Computed values

Calculations on CaVCrO₄ [Imma] with DFT-PBEsol yield a volume of 11.6 Å³ per atom.
With CHGNet 0.3.0 (machine-learned potential), we obtain for NdS [Fm-3m] (+2.4% [001] uniaxial strain) a volume of 24.1 Å³ per atom. In the lab, unstrained NdS (Fm-3m) shows a volume of 23.33 Å³/atom (diffraction).
With PBE+U, we obtain for Ni₂Tl₃O₄ [Fddd] a net magnetic moment of 0.03 μB per atom.
With DFT-PBE, we obtain for Y₄PSe₃ [Pm-3m] (keeping the Y₄PS₃ lattice) (remark: doubtful) a density of states within about 0.2 eV of the Fermi level of 0.361 states/eV per atom.
Calculations on ordered W₀.₅Mo₀.₅STe [Cm] (-0.75% biaxial strain parallel to (100)) with HSE06@PBE yield a calculated smallest direct gap of 1.539 eV.
With RPBE, we obtain for CuSn₄ [Ccce] (+2% biaxial strain parallel to (001)) a volume of 26.4 Å³ per atom.
Calculations on NbN [Fm-3m] with rev-vdW-DF2 yield a density of states within about 0.2 eV of the Fermi level of 0.490 states/eV per atom and a mean Fermi velocity of 8.361 10⁵ m/s.
With PBEsol+D3(BJ), we obtain for InGa3P4 [P3m1] a calculated smallest direct gap of 0.610 eV.
With rVV10, we obtain for ordered Bi₂Se₀.₅Te₂.₅ [Cm] a density of 7.436 g/cm³, a mean distance to the nearest neighbour of 2.981 Å, a lattice constant a of 15.92 Å, a lattice constant b of 4.370 Å, a lattice constant c of 9.995 Å and a β of the conventional cell of 94.05 °.
With revPBE, we obtain for CdTe [P6₃/mmc] a volume of 30.2 Å³ per atom. In the lab, CdTe (F-43m) shows a volume of 34.01 Å³/atom (diffraction).
Calculations on Ag₄CuNiSn₂ [Pm] with DFT-PBE yield a density of states within about 0.2 eV of the Fermi level of 0.352 states/eV per atom.
Calculations on rhombohedral Sb (+2.4% biaxial strain parallel to (0001)) with DFT (LDA) yield an energy relative to the unstrained cell of 10.38 meV/atom and a mean in-plane stress, positive in tension of 2.369 GPa.